First-principles data

DFT-HSE06 run on L12 AuAg3 in Pm-3m (remark: without LO-TO splitting) finished: ω_max(Γ) = 155 cm-1
BEEF-vdW run on BiAsSe in C2/m, at 0.5 GPa (remark: without LO-TO splitting) finished: ω_max(Γ) = 213 cm-1
DFT-r2SCAN run on AlB2PAs2 in Imm2 (remark: without LO-TO splitting) finished: ω_max(Γ) = 703 cm-1
PET-OMat-S (machine-learned potential) run on GaAlB2P4 in Pm (remark: without LO-TO splitting) finished: ω_max(Γ) = 710 cm-1
DFT-PBEsol run on Sr4PbSe5 in I4/m (remark: without LO-TO splitting) finished: ω_max(Γ) = 149 cm-1
DFT-PBEsol run on MnCo in Pm-3m, +1.2% biaxial strain in the (110) plane (remark: without LO-TO splitting) finished: ω_max(Γ) = 275 cm-1
DFT-r2SCAN run on LaPO4 in I41/a, on the lattice of LaAsO4 (remark: without LO-TO splitting) finished: ω_max(Γ) = 950 cm-1; vs experiment: unstrained LaPO4 (P21/c): highest zone-centre phonon = 1092 cm⁻¹ (powder, 295 K, infrared absorption)
MACE-MPA-0 (machine-learned potential) run on HfMo2Si2C5 in P3m1 (remark: without LO-TO splitting) finished: ω_max(Γ) = 669 cm-1
r²SCAN+D3(BJ) run on Bi2Te3-type In2Te3, ε_[11-20] = +1.5%, uniaxial (remark: without LO-TO splitting) finished: ω_max(Γ) = 154 cm-1
DFT-r2SCAN run on GaAlNSb in P-4m2 (remark: without LO-TO splitting) finished: ω_max(Γ) = 814 cm-1
DFT-r2SCAN run on Mo-Zr-Cr-Ru compound MoZrCrRu in P4mm (remark: without LO-TO splitting) finished: ω_max(Γ) = 302 cm-1
DFT-HSE06 run on delta′-Ti2N (remark: without LO-TO splitting) finished: ω_max(Γ) = 656 cm-1